Computed values

PET-MAD-S 1.6+D3(BJ) (machine-learned potential) run on SO2 (P2_12_12_1, no. 19) (remark: without LO-TO splitting) finished: highest zone-center phonon = 1323 cm⁻¹; vs lab value: SO2 (Aea2): highest zone-centre phonon 1322 cm⁻¹ (infrared absorption)
HSE06 run on ScCoFeGe2 (I-4m2, no. 119) (remark: without LO-TO splitting) finished: highest zone-center phonon = 362 cm⁻¹
PBEsol run on KTlBa2Br6 (R3) finished: electron effective mass = 1.29 electron masses
r2SCAN run on Sc4SnSiO4 (Cmmm, no. 65) finished: formation energy = -2.6 eV per atom
r2SCAN run on SrPdF6 (Fm-3m, no. 225), +1% biaxial strain in the (001) plane finished: energy relative to the unstrained cell = 1.685 meV/atom, mean in-plane stress, positive in tension = 1.306 GPa
PBEsol+D3(BJ) run on chalcopyrite CdGeAs2 (I-42d, no. 122) finished: volume = 24 Å³ per atom
HSE06 run on Cu2GeSTeSe (P2_1, no. 4), on the lattice of Cu2SnSTeSe finished: calculated smallest direct gap = 0.587 eV
r2SCAN run on KNa2TlBrCl3 (Pm, no. 6), +3% biaxial strain in the (001) plane, other dimensions held finished: energy relative to the unstrained cell = 6.731 meV/atom, mean in-plane stress, positive in tension = 1.203 GPa